First-principles data

According to DFT (PBEsol), Mg2RuCu (P4/mmm) (+2% biaxial strain in the (110) plane) has a volume per atom of 15.1 Å³/atom.
At the hybrid DFT (HSE06) level, PdPt2Ta (Pmmn) shows a calculated bandgap energy of 0.00 eV.
At the DFT (r2SCAN) level, GeHf5Sn2Zr (Amm2) (+2.4% axial strain in the [010] direction) shows a volume per atom of 21.4 Å³/atom.
At the MS-B86bl level, ZrAl2 (P6222) (on the lattice of ZrSi2) shows a calculated bandgap energy of 0.00 eV. As measured, unstrained ZrAl2 (P63/mmc) has a band gap of 0 eV (a metal, no gap).
According to PET-OMat-S (machine-learned potential), Ge4Ti3Zr2 (P21/c) has a G_VRH of 82.33 GPa, a polycrystalline Young's modulus (Hill) of 203.1 GPa, a νH of 0.234, a longitudinal sound velocity vl (polycrystalline) of 5.991 km s⁻¹, an aggregate shear-wave velocity VS of 3.532 km s⁻¹ and a Debye temperature from elastic wave velocities of 451.1 K.
At the MS0 level, Ba2LuWO6 (I4/mmm) shows a DOS near EF (about ±0.4 eV) of 0.324 states/eV per atom.
According to DFT (LDA), bixbyite Ni2O3 (remark: doubtful) has a formation energy per atom of -1.08 eV atom⁻¹. In experiments on Ni2O3 (phase not stated), the formation enthalpy is -489.5 kJ/mol.
According to PET-OMAD-S (machine-learned potential), Sn2Ta (P6222) has a volume per atom of 20.1 Å³/atom. Experimentally, Sn2Ta (Fddd) has a volume of 22.04 Å³/atom (diffraction).
At the PET-OMAD-S (machine-learned potential) level, BaRu2SbP (I4mm) shows a volume per atom of 21.5 Å³/atom.
At the v2-sregTM level, F3InNi (Pm-3m) shows a magnetic moment of 0.00 μB per atom.
At the DFT (PBEsol) level, LiAg2Cl3 (Cmcm) (remark: doubtful: it relaxed to a cell whose proportions differ from the given one's by over 8%) shows an electron effective mass m* of 0.32 m_e.
According to BEEF-vdW, CaPdIn4 (Cmcm) (remark: doubtful: it includes the strain energy of another functional's geometry) has a formation energy per atom of -0.38 eV atom⁻¹.